First-principles data

| crystal | symmetry | system | theory | result | expt. |
|---|---|---|---|---|---|
| Cu2Sb-type AlMnGe | No. 129 | - | HSE06 | average DOS within approximately ±0.4 eV of the Fermi level 0.287 states/eV per atom; spin polarization P close to the Fermi level -16.29 %; maximum local spin moment 3.874 Bohr magnetons | ordered moment 1.7 μB (Cu2Sb type, for Mn, M(I) site) |
| IrScBa2O6 | No. 225 | - | r2SCAN | average DOS within approximately ±0.4 eV of the Fermi level 0.285 states/eV per atom; spin polarization P close to the Fermi level -81.16 %; maximum local spin moment 0.943 Bohr magnetons | - |
| La2YPt4Ga3 | C222 | neutral Y-on-La antisite, 30-atom cell | HSE06 | average DOS within approximately ±0.4 eV of the Fermi level 0.482 states/eV per atom | - |
| SnAsTe3 | P-1 | - | HSE06 | average DOS within approximately ±0.4 eV of the Fermi level 0.296 states/eV per atom | - |
| Co2Ca3O6 | No. 167 | - | PBEsol | average DOS within approximately ±0.4 eV of the Fermi level 0.465 states/eV per atom; spin polarization P close to the Fermi level -65.27 %; maximum local spin moment 2.708 Bohr magnetons | ordered moment 5.25 μB (trigonal, single crystal, for Co, magnetometry) |
| Al3InB4As8 | No. 8 | sulfur dopant on an arsenic site (S_As) (site 6 of 8), sublattice concentration 1/24 | TM | average DOS within approximately ±0.4 eV of the Fermi level 0.124 states/eV per atom | - |
| Nb3Te4 | No. 176 | lead dopant on a niobium site (Pb_Nb), sublattice concentration 1/12 | MS-B86bl | average DOS within approximately ±0.4 eV of the Fermi level 0.450 states/eV per atom | - |
| AuYSi | No. 194 | - | HSEsol | average DOS within approximately ±0.4 eV of the Fermi level 0.330 states/eV per atom | - |
| Pd6Ca2Si | No. 166 | lead dopant on a silicon site (Pb_Si), sublattice concentration 1/4 | PBEsol | average DOS within approximately ±0.4 eV of the Fermi level 0.250 states/eV per atom | - |
| IrAg2Zn8 | Immm | Au substituting for Ag, 1 in 8 | r2SCAN | average DOS within approximately ±0.4 eV of the Fermi level 0.252 states/eV per atom | - |
| Ti5TaIr2 | P-4m2 | - | r²SCAN+rVV10 | average DOS within approximately ±0.4 eV of the Fermi level 1.078 states/eV per atom | - |
| Al5Co4Nb | No. 123 | - | HSE06 | average DOS within approximately ±0.4 eV of the Fermi level 0.291 states/eV per atom | - |